Computed values

Within DFT-LDA, Fe2YS6 (P-31m) is found to have a net spin moment of 0.0 μB per atom.
Ni2PtMnW2 (P4mm) (under biaxial strain of +1.6% in the (100) plane) was studied in SOGGA, where its net spin moment equals 0.0 μB per atom.
Ni3Co2W2 (Cmmm) (all spins aligned parallel) was studied in GGA-PBEsol, where its net spin moment equals 0.5 μB per atom.
VHfS3Te (P3m1) (under biaxial strain of -3% in the (0001) plane) was studied in DFT-LDA, where its net spin moment equals 0.2 μB per atom.
Within HSEsol, AgGdS2 (I4_1md) is found to have a net spin moment of 1.8 μB per atom.
V4O9 (Pnma) (+1.5% uniaxial strain parallel to [010]) was studied in GGA-PBEsol, where its net spin moment equals 0.1 μB per atom.
Within MS0, MnMg2IBr5 (Cm) (spins antiparallel between neighbouring (001) planes) is found to have a net spin moment of 0.0 μB per atom.
MnPt3 (P63/mmc) was studied in r²SCAN, where its net spin moment equals 1.2 μB per atom. In the lab, MnPt3 (Cu3Au type, Pm-3m) shows a saturation moment per atom of 1.01 μB (0 K, ordered state).
Within r²SCAN, triiron nitride (Fe3N) (P6_322) (AFM ↑↓↑↓) is found to have a net spin moment of 0.0 μB per atom. When Fe3N (P6322) is measured, the net moment is 1.5 μB/atom.
Within BLYP, NiPtFe3Cu (Pm) is found to have a net spin moment of 1.5 μB per atom.
Within DFT-LDA, NiPb3N2O (P4/mmm) is found to have a net spin moment of 0.0 μB per atom.
Co2BaSi (P6_3/mmc) was studied in HISS, where its net spin moment equals 1.0 μB per atom.